DFT results

crystal & symmetry & system & functional & result & lab value \\
\hline
ScAu2FeO4 & C2/m & under biaxial strain of +0.5% in the (001) plane & vdW-DF-cx & largest spin moment on one atom 3.849 μB & - \\
CrScF5 & Immm & - & DFT (PBEsol) & largest spin moment on one atom 3.471 μB & - \\
α-MnTe & P6_3/mmc & - & DFT (r2SCAN) & largest spin moment on one atom 4.249 μB & ordered moment 5 μB (NiAs type, for Mn) \\
cubic GdNiSb & - & - & DFT (PBE) & largest spin moment on one atom 6.803 μB & - \\
KV3F10 & P63mc & - & PBE+U & largest spin moment on one atom 1.900 μB & - \\
FeSiO3 & C2/c & ferromagnetic (001) sheets with alternating magnetization & DFT (PBEsol) & largest spin moment on one atom 3.531 μB; energy relative to the ferromagnetic start 108.0 meV per Fe atom & - \\
rutile-type CoF2 & - & -4.5% (001) biaxial strain, out-of-plane dimension fixed & DFT (PBEsol) & largest spin moment on one atom 2.533 μB; mean in-plane stress, positive in tension -13.97 GPa & unstrained CoF2 (rutile, P42/mnm): ordered moment 2.57 μB (powder, for Co, neutron diffraction) \\
Na2Ni3NbO8 & R-3m & - & PBE+U & largest spin moment on one atom 1.510 μB & - \\
RbK3Cr2F12 & P-4m2 & - & DFT (r2SCAN) & largest spin moment on one atom 1.950 μB & - \\
Gd6Cd22Al & Fm-3m & - & PBE+U & largest spin moment on one atom 7.000 μB & - \\
Mn2Sb2O7 & Fd-3m & - & PBE+U & largest spin moment on one atom 4.660 μB & - \\
Na4CuPdF8 & P-1 & - & r2SCAN+D3(BJ)-ATM & largest spin moment on one atom 0.763 μB & - \\